Formula	Symmetry	System	Method	Remark	Strong-absorption onset (α = 10 μm⁻¹) [eV]	Reflectance (589 nm) [%]	Index of refraction at 589 nm	k at 589 nm	Index of refraction at 193 nm	k at 193 nm	experiment
RuO4	C2/c	-	TASK	-	3.092	20.38	2.646	0.000	1.877	1.432	-
Sc2VAsO8	Amm2	-	PBEsol	-	3.704	14.87	2.255	0.000	2.110	1.200	-
ordered Cs0.5Rb0.5LaO2	P-6m2, No. 187	uniaxial [1-100] strain of -3%, laterally clamped	DD-RSH-CAM	-	6.698	8.807	1.844	0.000	2.254	0.099	-
Ge1 P2 Zn1	Pmm2, No. 25	-	r2SCAN	-	1.992	32.15	3.542	0.501	1.564	2.741	Ge1 P2 Zn1 (chalcopyrite, I-42d): refractive index = 3.1 (mid-infrared)
Ca2 O8 Si3	C2/m, No. 12	ε_biax = -0.5% in the (001) plane	PBEsol	-	6.229	9.127	1.866	0.000	2.211	0.175	-
O12 Sc6 Te1	R-3, No. 148	pressure: 4 GPa	evGW@r2SCAN	-	7.659	9.879	1.917	0.000	2.242	0.000	-
4H-SnS2	-	-	r2SCAN+rVV10	-	2.708	25.90	3.072	0.030	2.428	2.353	SnS2 (P-3m1): refractive index = 2.16 (along c)
Ga2Al4P5As	P3m1	-1.5% biaxial strain in the (0001) plane	PBEsol	-	2.834	31.92	3.597	0.032	1.286	2.780	-
rubidium sodium cobalt hydride (Rb2NaCoH6)	P-3m1, No. 164	+1.2% [0001]/[1-100] shear strain	DD-r2SCANH	-	8.310	4.453	1.535	0.000	1.742	0.000	-
Ca2AuO2I	R-3m	-	r2SCAN	-	3.547	14.84	2.253	0.000	2.314	1.246	-
barium calcium aluminum oxide (BaCaAl2O5)	Cm, No. 8	constrained to the SrCaAl2O5 lattice	r2SCAN	-	4.782	10.03	1.927	0.000	2.193	0.198	-
Cd5S4Se	I4/m	+2% uniaxial strain along [001], other dimensions held	TM	-	2.541	30.42	3.450	0.173	1.486	1.829	-
chalcopyrite CdGeP2	I-42d	+2.4% biaxial strain in the (110) plane, other dimensions held	LDA	-	1.531	42.62	3.797	1.859	1.212	2.410	unstrained CdGeP2 (chalcopyrite, I-42d): refractive index = 3.15 (at 10600 nm)
Cl1 In1 Se1	Pmmn, No. 59	-	MS1	-	2.876	21.22	2.706	0.065	2.152	1.629	-
Ge2 In2 O5	P-3m1, No. 164	-	r2SCAN+rVV10	-	1.791	25.89	2.929	0.611	1.397	1.580	-
I1 Li6 O5 P1	F-43m, No. 216	-	PBEsol	-	5.989	9.388	1.883	0.000	2.950	0.400	-
ordered Si0.5Sn0.5	P63mc, No. 186	-	PBEsol	-	1.641	47.25	5.079	1.250	0.675	2.272	-
RuAl2	I4/mmm	-	TASK	doubtful: so small a gap may close between the k-points	1.667	40.31	4.367	0.678	2.193	2.466	-
kesterite Cu2ZnGeS4	I-4	-3% uniaxial strain along [110], other dimensions held	PBEsol	-	1.568	28.80	2.957	0.977	2.608	2.047	unstrained Cu2ZnGeS4 (I-4): refractive index = 2.65 (at 886 nm, variable-angle spectroscopic ellipsometry)
strontium chromium tantalum oxide (Sr2CrTaO6)	I4/m, No. 87	-	r2SCAN	not the ground state	3.983	15.59	2.305	0.000	1.910	1.665	-
orthorhombic PbO	-	-	rev-vdW-DF2	-	2.578	27.47	3.203	0.018	1.721	1.643	refractive index = 2.51 (massicot, at 589 nm)
As1 B4 Bi1 Sb2	Amm2, No. 38	ε_biax = +1.6% in the (001) plane	LAK	-	2.814	32.17	3.620	0.071	2.086	3.110	-
N	C2221	at 1 GPa	M06-SX	-	10.81	2.773	1.400	0.000	1.470	0.000	N2 (solid) at ambient pressure: refractive index = 1.22 (4 K)
Fr2NiH4	I4/mmm	at 4.5 GPa	PBEsol	-	2.558	16.67	2.330	0.309	2.135	0.901	-
Cl6 Fr2 Te1	Fm-3m, No. 225	-	HSE06	-	3.797	10.13	1.934	0.000	2.059	1.421	-
Pb2MgWO6	P21/c	-	HSE06	-	4.032	18.98	2.544	0.000	2.221	1.406	-
double perovskite Sr2AlTaO6	-	[110] axis strained uniaxially by -1%	TASK	-	5.449	10.45	1.956	0.000	2.079	1.474	-
gallium aluminum oxide (GaAlO3)	Pnma, No. 62	constrained to the ScAlO3 lattice	r2SCAN	-	4.173	11.48	2.025	0.000	2.212	0.584	-
chalcopyrite AgGaSe2	-	+1.12% [001]/[110] shear strain	r2SCAN50	-	4.485	16.04	2.336	0.000	2.862	1.078	unstrained AgGaSe2 (chalcopyrite, I-42d): refractive index = 2.57
ordered GeSe0.5Te0.5	Cm, No. 8	-	r2SCAN-L	-	1.378	51.02	5.243	1.961	0.905	2.071	-
CsCl-type SrTe	-	pressure: 2 GPa	LDA	-	1.511	30.24	3.226	0.799	1.567	2.343	SrTe (Fm-3m) at ambient pressure: refractive index = 2.408 (at 589 nm)
ordered GeTe0.5S1.5	C2, No. 5	[010] axis strained uniaxially by +0.5%	r2SCAN	-	2.498	25.62	3.050	0.014	1.991	1.540	-